Calculated properties

InAlAsSb in No. 6 | SevenNet-0 (machine-learned potential) (remark: without LO-TO splitting) | highest phonon wavenumber at q = 0 (without LO–TO splitting) 301 cm^-1
CuAu3 in Pm-3m | EAM (force field) | modulus of rigidity (Hill average) 37.80 GPa | E_Hill 105.0 GPa | stiffness matrix element C11 185.5 GPa | stiffness matrix element C12 143.3 GPa | stiffness matrix element C44 55.83 GPa | Voigt-Reuss-Hill Poisson ratio ν_VRH 0.389
LaYPt4Si4 in Cmmm | r2SCAN | theoretical E_gap 0.00 eV
ordered Ta0.5Nb0.5Co2 in No. 187 | PBEsol | heat of formation -0.23 eV atom⁻¹
α-quartz SiO2 in P3221 | r2SCAN | cell volume per atom 12.6 Å³ per atom [experimental value: volume = 12.57 Å³/atom (diffraction)]
CO2 in No. 227 | HSEsol | theoretical E_gap 5.89 eV
Cr3AsF12 in No. 229 | r2SCAN | theoretical E_CBM − E_VBM over the mesh k-points only (may exceed the true Eg, taken as 0 if below 0.1 eV) 1.88 eV
Ga4PAs3 in Amm2, -3% biaxial strain in the (001) plane | r2SCAN | cell volume per atom 21.3 Å³ per atom
In6Se7 in No. 11 | r2SCAN | cell volume per atom 26.4 Å³ per atom [experimental value: In6Se7 (P21): volume = 25.55 Å³/atom (diffraction)]
rocksalt NiO | SCAN (remark: doubtful) | theoretical E_gap 0.00 eV [experimental value: band gap = 3.7 eV (rock salt)]
ScY2Al2N5 in C2/m | PET-OMat-S (machine-learned potential) | wavenumber of the lowest-lying optical phonon at the Brillouin zone centre (negative if imaginary) -204.5 cm^-1
SnSSe, sheet | PBEsol | CBM effective mass 0.33 mₑ
ordered In0.75Ga0.25Te in No. 65 | r2SCAN (remark: without LO-TO splitting) | highest phonon wavenumber at q = 0 (without LO–TO splitting) 128 cm^-1
ZrSi3O8 in No. 10 | PBE | heat of formation -2.64 eV atom⁻¹
CrMn3P4O16 in No. 6 | r2SCAN | maximum spin magnetic moment on a single atom 3.790 μB
Pb4S2TeSe in No. 6 | rVV10 | density 7.424 g/cm3 | average distance from each atom to its closest neighbor 2.969 Å | lattice parameter a 4.440 Å | unit-cell parameter b 4.405 Å | lattice parameter c 12.57 Å | conventional-cell β 90.59 °